Simulation summary

Compound; Space group; System; lab value; Theory; Remark; Result
Zr₃W₂Si₃; P6₃/mcm; neutral tungsten-on-zirconium antisite, 32-atom host supercell, chemical potentials taken from the elemental phases; -; revPBE; doubtful: it includes the strain energy of another functional's geometry; E_form 1.6 eV
orthorhombic tungsten monophosphide; -; -; volume 14.39 Å³/atom (diffraction); SevenNet-l3i5 (machine-learned potential); -; volume per atom 15 A^3/atom
Janus SnSSe; P3m1; sheet, 2L; -; optB88-vdW; -; computed Eg (direct) 0.849 eV
HfZr₃Si₄S₄; I4mm; chlorine replacing sulfur (next to 5 Zr), on 1 of 8 sublattice sites; -; LDA; -; computed highest occupied to lowest unoccupied eigenvalue gap 0.000 eV
V₂CrTa₃C₆; P-6; -; -; PET-OMat-S (machine-learned potential); -; B0 267 GPa
CoNiAl₂; Cmcm; (001) surface, 4.1 Å thick layer; -; PBE; -; computed E_gap 0.0 eV
Lu; P63/mmc; (0001) surface, 5.5 Å film; Lu (P63/mmc): work function 3.3 eV (experimental value quoted from Michaelson's 1977 compilation); revPBE; -; work function Φ 2.9 eV
ordered Sn₀.₁₂₅Si₀.₈₇₅; R3; neutral vacancy on the silicon sublattice (next to 3 Si), Si-rich limit, 32-atom supercell; -; PBEsol; -; E_form 1.0 eV